Calculated properties

## Ga3AlSe3S (P3m1), +1.5% biaxial strain in the (0001) plane, other dimensions held
r2SCAN+D3(BJ) results
calculated bandgap: 1.34 eV

## Mg2CdS2Te (Cmc2_1)
TASK results
calculated bandgap: 3.96 eV

## Rb3Cs3Cd6AsP5 (P31m), -2.25% strain along the [1-100] axis, no transverse cell relaxation
revPBE0 results
calculated bandgap: 1.54 eV

## In2GaBN4 (I-42m)
MS1 results
calculated bandgap: 0.66 eV

## 6H-zinc sulphide, -1.5% [11-20] uniaxial strain
DFT-r2SCAN results
calculated bandgap: 2.70 eV
lab value: unstrained ZnS (6H, P63mc): band gap = 3.84 eV

## La4Li4SiGe3 (C2), same cell size and shape as La4Zn4SiGe3
DFT (LDA) results
calculated bandgap: 0.00 eV

## ZnGaAlS4 (I-4)
MS2 results
calculated bandgap: 3.49 eV

## Y2ScInN4 (C2/m)
DFT-HSE06 results
calculated bandgap: 1.99 eV

## hcp nickel (P6_3/mmc), [0001]–[1-100] shear strain: +0.75%
PBEsol+DMFT results
calculated bandgap: 0.00 eV
lab value: unstrained Ni (Fm-3m): band gap = 0 eV (a metal, no gap)

## CsAlTe2 (Immm), pressure: 8 GPa
M06-HF results
calculated bandgap: 6.51 eV

## 3R-Lu2CCl2
DFT-r2SCAN results
calculated bandgap: 1.21 eV

## Ni3Ga (I4/mmm), -0.75% [110] uniaxial strain
SOGGA11 results
calculated bandgap: 0.00 eV
lab value: unstrained Ni3Ga (Cu3Au type, Pm-3m): band gap = 0 eV (a metal, no gap)

## Na2HgSnCl6 (R3)
WC results
calculated bandgap: 1.91 eV

## anti-rutile dititanium nitride, biaxially strained by +2.4% in the (100) plane
DFT-HSE06 results
calculated bandgap: 0.00 eV

## C14H4Br10 (P-1), pressure: 3 GPa
r2SCAN+rVV10 results
calculated bandgap: 2.67 eV

## YScGe2O7 (C2)
revTPSS results
calculated bandgap: 4.30 eV

## epsilon-bismuth(III) oxide
evGW0@PBEsol results
calculated bandgap: 3.21 eV
lab value: Bi2O3 (phase not stated): band gap = 2.8 eV (n-type)

## Gd2Ag2In (P4/mbm)
DFT-HSE06 results
calculated bandgap: 0.00 eV

## BaSbO3 (C2/m)
GLLB-SC results
calculated bandgap: 1.66 eV
lab value: BaSbO3 (breathing-distorted cubic perovskite, Fm-3m): smallest direct gap = 2.54 eV (powder, 300 K, diffuse reflectance spectroscopy)

## ScAl2BP4 (Imm2)
DFT-HSE06 results
calculated bandgap: 0.00 eV

## AgCd2GaSe4 (Cm)
BLYP results
calculated bandgap: 0.00 eV
lab value: AgCd2GaSe4 (Pmn21): band gap = 1.7 eV (293 K, optical absorption edge)

## Cu3Ge (Pm-3m), at 9 GPa
WC results
calculated bandgap: 0.00 eV

## AuCu2GaS4 (I-42m), biaxially strained by +2% in the (001) plane
DFT-HSE06 results
calculated bandgap: 0.00 eV

## Mo3S5Se (P3m1)
DD-r2SCANH results
calculated bandgap: 1.04 eV

## Cd5Be3Se6Te2 (R3m)
CAM-B3LYP results
calculated bandgap: 3.29 eV

## Ca4Sn2S3O5 (Pm), -1% biaxial strain in the (001) plane
DFT-HSE06 results
calculated bandgap: 1.92 eV

## Nb3VAs4Te4 (C2), pressure: 4 GPa
PBEsol+DMFT results
calculated bandgap: 0.00 eV

## scandium disilicate (Fd-3m), same cell size and shape as Sc2Ti2O7
DFT-r2SCAN results
calculated bandgap: 3.73 eV

## Ti3MoSi4C8 (R3m), pressure: 3 GPa
optB88-vdW results
calculated bandgap: 0.00 eV

## La3Au3Bi4 (I-43d), pressure: 2 GPa
DFT-PBEsol results
calculated bandgap: 0.48 eV

## NaAuSe2 (C2/m)
DFT-HSE06 results
calculated bandgap: 0.00 eV

## NiAs-type magnesium telluride, +1% strain along the [1-100] axis, no transverse cell relaxation
DFT-PBEsol results
calculated bandgap: 0.80 eV
lab value: unstrained MgTe (F-43m): band gap = 3.6 eV